DFT results

r2SCAN+SOC predicts that Ti3GaC (Cmcm) (-0.8% uniaxial strain along [001]) has a density of states within about 0.2 eV of the Fermi energy of 0.615 states/eV per atom, an energy relative to the unstrained structure of 0.848 meV atom⁻¹ and a uniaxial stress (tension positive) of -2.472 GPa.
r2SCAN+SOC gives ScPdCu (I4mm) a calculated band gap Eg of 0.00 eV.
QSGW gives silver aluminum gallium oxide (Ag3AlGa2O6) (C2/m) a calculated Eg (direct) of 3.296 eV.
HSE06 predicts that lithium oxide (Fm-3m) (ε_[001] = +1.5%, uniaxial) (remark: without LO-TO splitting) has a highest phonon wavenumber at q = 0 (without LO–TO splitting) of 543 cm⁻¹. Experiment gives unstrained Li2O (antifluorite, Fm-3m) a highest zone-centre phonon of 520 cm⁻¹ (powder, Raman spectroscopy).
PET-OMat-S (machine-learned potential) gives Cd6SSe5 (P3m1) a V/N of 29.3 Å³/atom.
HISS gives AgIn2Sn intermetallic (Cm) a calculated band gap Eg of 0.00 eV.
HSEsol predicts that HfSnO4 (Pmn21) has a calculated Eg (direct) of 2.737 eV.
PET-OMat-S (machine-learned potential) gives Mo2Co3Ni (P-6m2) an incompressibility of 202 GPa.